Calculated properties

Calculations on Al2 As3 In1 in Imm2 (at 1 GPa) with DFT-HSE06 yield a calculated min. direct gap of 2.012 eV.
Calculations on CsRbBi2S4 in C2 with optB86b-vdW yield a calculated min. direct gap of 1.948 eV.
Calculations on β-Ga<sub>2</sub>O<sub>3</sub> (+2% uniaxial strain along [010], other dimensions held) with DFT-HSE06 yield a calculated min. direct gap of 4.010 eV. Measurements on unstrained Ga2O3 (β, C2/m) find a smallest direct gap of 4.9 eV (ARPES).
With DFT-HSE06, we obtain for Al2 O4 Sr1 in C2 (-0.75% biaxial strain in the (010) plane) a calculated min. direct gap of 6.088 eV. When unstrained Al2 O4 Sr1 (P21) is measured, the optical gap is 6.5 eV (onset of fundamental absorption in VUV spectra).
Calculations on VRhSn in F-43m with B1WC yield a calculated min. direct gap of 1.704 eV.
With DFT-HSE06, we obtain for ScInAlN3 in P3m1 (at 8 GPa) a calculated min. direct gap of 3.522 eV.
Calculations on Cs2 F6 Hf1 in P-3m1 with mBEEF yield a calculated min. direct gap of 8.301 eV.
With CAM-B3LYP, we obtain for Br1 I3 Sn1 in P2<sub>1</sub> (at 3 GPa) a calculated min. direct gap of 4.631 eV.